Within DFT-LDA, Sn2Ge3Si3 (P3m1) is found to have an E_f of 0.1 eV/atom.
Hg2Cd2S3Se (P3m1) was studied in WC, where its E_f equals -0.4 eV/atom.
In2GaAlSe6 (P-6m2) was studied in DFT (PBE) (remark: doubtful: it includes the strain energy of another functional's geometry), where its E_f equals -0.4 eV/atom.
Within PET-OMat-S (machine-learned potential), GaSc3N4 (Imma) is found to have an E_f of -1.5 eV/atom.
SrCaHf2O6 (Fm-3m) was studied in DFT (PBEsol), where its E_f equals -3.4 eV/atom.
Within DFT (PBE), SnWO5 (Pm) is found to have an E_f of -1.8 eV/atom.
In experiments on GaSb (F-43m), the formation enthalpy is -41.9 kJ/mol, or -0.217 eV per atom. GaSb (P4/mmm) was studied in PBE+D3(BJ), where its E_f equals 0.1 eV/atom.
SrAg5 (P6/mmm) was studied in vdW-DF-cx (remark: doubtful: it includes the strain energy of another functional's geometry), where its E_f equals -0.2 eV/atom.
A free-standing 2D crystal of tungsten(IV) selenide was studied in DFT (PBE), where its E_f equals -0.6 eV/atom.
In experiments on Bi2Se2Te (R-3m), the formation enthalpy is -128 kJ/mol. Within rev-vdW-DF2, skippenite (Bi2Se2Te) is found to have an E_f of -0.3 eV/atom.
Within MACE-MPA-0 (machine-learned potential), Sr2ZrNbO6 (P4/mmm) (started as P4mm) is found to have an E_f of -3.1 eV/atom.
Within r2SCAN meta-GGA, AsAlN2 (P3m1) (remark: doubtful: it includes the strain energy of another functional's geometry) is found to have an E_f of -0.2 eV/atom.
Ti2SiGeO8 (Imm2) was studied in SevenNet-0+D3(BJ) (machine-learned potential), where its E_f equals -2.6 eV/atom.
NbMo (P2/m) was studied in PET-OMat-S (machine-learned potential), where its E_f equals -0.1 eV/atom.
Within PET-MAD-S 1.6 (machine-learned potential), Hf2NbC2N (I4mm) is found to have an E_f of -1.3 eV/atom.
Within PBE+D3(BJ), Si4C3Ge (P-4m2) is found to have an E_f of 0.1 eV/atom.
Ba3HfF10 (Pmmm) was studied in DFT-LDA (remark: doubtful: it includes the strain energy of another functional's geometry), where its E_f equals -4.0 eV/atom.
BaCaZr2O6 (P4/mmm) was studied in r2SCAN meta-GGA, where its E_f equals -3.6 eV/atom.
Within DFT (PBE), Pb2TiRuO6 (P4/mmm) is found to have an E_f of -1.6 eV/atom.
Within DFT (PBE), GeSnO4 (P2_1/c) is found to have an E_f of -1.6 eV/atom.
Ho2Co6As5 (I4/mmm) was studied in DFT (PBE), where its E_f equals -0.6 eV/atom.
Within optB88-vdW, CrMoN2 (R-3m) (remark: not the ground state) is found to have an E_f of -0.7 eV/atom.
Within MACE-MPA-0 (machine-learned potential), RuCo2PtSi8 (P2/m) is found to have an E_f of -0.4 eV/atom.
Ta3VO10 (Pm) was studied in r2SCAN meta-GGA, where its E_f equals -2.9 eV/atom.